{"formula": "MnIr₂Al₃", "sg": "P4/mmm", "xc": "MACE-MPA-0 (machine-learned potential)", "energy of formation [eV/atom]": -0.73}
{"formula": "Ag2Si3", "sg": "P-3m1", "xc": "DFT-PBEsol", "volume [Å³/atom]": 17.8}
{"formula": "V₂MoCrN₄", "sg": "P6̄m2", "case": "cell parameters taken from Ta₂MoCrN₄", "xc": "DFT-HSE06", "computed band gap [eV]": 0.00}
{"formula": "Ga7N2P5", "sg": "I-4m2", "case": "+2.25% uniaxial strain along [001], other dimensions held", "xc": "DFT-r2SCAN", "mean electron mass [m_e]": 0.11}
{"formula": "Ni₂Au₂Sn₃", "sg": "Amm2", "xc": "DFT-PBEsol", "density of states within about 0.2 eV of the Fermi level [states/eV per atom]": 0.572, "shear modulus (Hill average) [GPa]": 24.27, "Young's modulus (Hill average) [GPa]": 67.39, "Poisson's ratio (Hill average)": 0.388, "longitudinal speed of sound in a polycrystal [km/s]": 3.466, "transverse speed of sound in a polycrystal [km/s]": 1.483}
{"formula": "dipotassium nickel tetrafluoride", "sg": "I4/mmm", "xc": "DFT-r2SCAN", "remark": "not the ground state", "volume [Å³/atom]": 14.9, "experimental value": "volume = 14.99 Å³/atom (diffraction)"}
{"formula": "Cu₂AgAsSeS₃", "sg": "Cm", "xc": "DFT-HSE06", "computed band gap [eV]": 0.83}
{"formula": "V₃IrRh", "sg": "I4mm", "xc": "DFT-PBEsol", "volume [Å³/atom]": 13.4}
{"formula": "ordered Sc₀.₆In₀.₄N", "sg": "Immm", "case": "ε_biax = +1.5% in the (100) plane", "xc": "HSEsol", "computed smallest direct gap [eV]": 1.955}
{"formula": "La2WO6", "sg": "Pmn21", "case": "-0.75% biaxial strain in the (001) plane", "xc": "DFT-PBEsol", "computed band gap [eV]": 2.90}
{"formula": "NaCl3", "sg": "R-3m", "case": "-0.5% uniaxial strain along [1-100]", "xc": "MS1", "remark": "doubtful: the cells may differ in a second way, such as a distortion that only some of them made, so their differences needn't come from the stated change", "volume [Å³/atom]": 29.5}
{"formula": "NbAg₇", "sg": "Fm3̄m", "xc": "DFT-HSE06", "energy of formation [eV/atom]": 0.39}
{"formula": "SrTiH₄", "sg": "R3̄m", "xc": "DFT-PBEsol", "energy of formation [eV/atom]": -0.39}
{"formula": "MnCo₃Pd₂Ni₂", "sg": "P4̄m2", "xc": "DFT (LDA)", "elastic constant C13 [GPa]": 175.7, "elastic constant C33 [GPa]": 288.3, "elastic constant C44 [GPa]": 137.8, "largest spin moment on one atom [μB]": 3.168, "magnetocrystalline anisotropy (positive for an easy axis) [meV/atom]": 0.027, "magnetocrystalline anisotropy per volume (positive for an easy axis) [MJ/m³]": 0.372}
{"formula": "DySnO", "sg": "P4/nmm", "xc": "DFT-PBEsol", "remark": "not the ground state", "net moment [μB/atom]": 1.62}
{"formula": "LaPtSbO₆", "sg": "P3̄1m", "xc": "HSE06+BSE", "remark": "doubtful", "binding energy of the lowest direct exciton [eV]": 0.771}
{"formula": "Ba₃SSe₂", "sg": "Immm", "xc": "DFT-HSE06", "computed smallest direct gap [eV]": 3.116, "hole mass (harmonic mean over directions) [m_e]": 0.526}
{"formula": "CsMnFeO₆", "sg": "P312", "xc": "DFT-PBEsol", "density of states within about 0.4 eV of the Fermi level [states/eV per atom]": 0.396, "spin polarisation near the Fermi level [%]": 30.29, "largest spin moment on one atom [μB]": 1.867, "energy relative to the P-31m order [meV/atom]": -1.142}
{"formula": "RbKCo₄Te₄", "sg": "C2/m", "case": "ISPIN = 1", "xc": "DFT-r2SCAN", "density of states within about 0.2 eV of the Fermi level [states/eV per atom]": 0.756}
{"formula": "Cu₃NbS₃Se", "sg": "R3m", "xc": "DFT-r2SCAN", "mean electron mass [m_e]": 1.17}
{"formula": "W₃Ge", "sg": "Pm3̄n", "xc": "N12", "Poisson's ratio (Hill average)": 0.283, "longitudinal speed of sound in a polycrystal [km/s]": 5.279, "transverse speed of sound in a polycrystal [km/s]": 2.906, "elastic Debye temperature [K]": 389.6}
{"formula": "LiGeBiSe₃", "sg": "P3m1", "xc": "DFT-HSE06", "elastic constant C33 [GPa]": 53.11, "elastic constant C44 [GPa]": 8.50, "Poisson's ratio (Hill average)": 0.314, "longitudinal speed of sound in a polycrystal [km/s]": 3.178, "transverse speed of sound in a polycrystal [km/s]": 1.655, "elastic Debye temperature [K]": 191.7}
{"formula": "fcc Fe", "sg": "Fm-3m", "xc": "DFT-PBEsol", "volume [Å³/atom]": 10.1, "experimental value": "volume = 11.58 Å³/atom (diffraction)"}
{"formula": "Pb₂NaCuS₂F₂", "sg": "P4̄m2", "xc": "DFT-HSE06", "computed smallest direct gap [eV]": 2.249, "hole mass (harmonic mean over directions) [m_e]": 1.014}